C15 LaOs2
functional: PET-MAD-S 1.6 (machine-learned potential)
formation energy per atom: -0.02 eV atom⁻¹

Mo6AlPt (space group Pm-3, #200), 1 + 1 superlattice
functional: LAK
remark: doubtful: it includes the strain energy of another functional's geometry
formation energy per atom: -0.17 eV atom⁻¹

A15 W3Si (space group Pm-3n)
functional: hybrid DFT (HSE06)
calculated bandgap energy: 0.00 eV
measured: band gap 0 eV (A15, a metal, no gap)

Rh2PtTi4 (space group R-3m, #166)
functional: DFT (PBEsol)
θ_D from the mean sound velocity: 292.9 K

HfWSi (space group Pnma, #62)
functional: AM05
electronic DOS in a window of about ±0.4 eV centered on the Fermi energy: 0.398 states/eV per atom

K2ScInO4 (space group P-3m1, #164), 1 + 1 superlattice
functional: DFT (PBEsol)
formation energy per atom: -2.26 eV atom⁻¹

Sn2Bi2Te3Se3 (space group P-1, #2), 2 + 2 superlattice
functional: rev-vdW-DF2
electronic DOS in a window of about ±0.4 eV centered on the Fermi energy: 0.406 states/eV per atom

BaSiGe (space group P2/c), 2 + 2 superlattice
functional: DFT (r2SCAN)
calculated bandgap energy: 0.00 eV

Ni4SnBiSb2 (space group Pmm2), 1 + 1 superlattice
functional: DFT (r2SCAN)
average volume per atom: 17.1 Å3/atom

KYbSe2 (space group P6_3/mmc, #194)
functional: hybrid DFT (HSE06)
average volume per atom: 28.1 Å3/atom
measured: KYbSe2 (R-3m): volume 27.68 Å³/atom (293 K, diffraction)

PtAlIn (space group P4/nmm, #129), 1 + 1 superlattice
functional: HSE12s
calculated bandgap energy: 0.00 eV

Ti2GaZn3 (space group R-3m)
functional: PET-OMat-S (machine-learned potential)
formation energy per atom: -0.26 eV atom⁻¹

CeS2 (space group Fm-3m, #225)
functional: DFT (r2SCAN)
a-axis lattice constant: 6.552 Å
ρ: 4.824 g/cm³
mean nearest-neighbour (NN) spacing: 2.837 Å
average nearest-neighbor distance around Ce (CN = 8): 2.837 Å
measured: CeS2 (cubic): density 5.07 g/cm³

Hf2Sn (space group I4/mmm, #139)
functional: DFT (PBEsol)
calculated bandgap energy: 0.00 eV

LiHg2InSe2S2 (space group C2), 1 + 1 superlattice
functional: AM05
remark: doubtful: it includes the strain energy of another functional's geometry
formation energy per atom: -0.60 eV atom⁻¹

V3Cr3Sn2 (space group R32, #155), 1 + 1 superlattice
functional: DFT (r2SCAN)
average volume per atom: 14.1 Å3/atom